trigonal LiNbO3
functional: DFT (PBEsol)
remark: doubtful
m_e*: 1.31 m_0

InLiO2 (I41/amd)
functional: DFT (PBEsol)
lattice constant a: 4.339 Å
lattice parameter c: 9.269 Å
calculated density: 5.852 g cm⁻³
average nearest-neighbour interatomic distance: 2.174 Å
shortest O–X distance (X in the first shell): 2.174 Å
maximum first-shell bond length around oxygen: 2.456 Å
observed: a = 4.312, c = 9.342 Å (single crystal, diffraction)

layered perovskite Sr2MoO4 (I4/mmm), +1.6% biaxial strain in the (100) plane, other dimensions held
functional: DFT (PBEsol)
average DOS within approximately ±0.2 eV of the Fermi level: 0.366 states/eV per atom
average in-plane stress (tensile positive): 5.294 GPa

SbSn (P6/mmm)
functional: PET-MAD-S 1.6 (machine-learned potential)
volume: 28 Å³/atom
observed: SbSn (Fm-3m): volume = 28.79 Å³/atom (diffraction)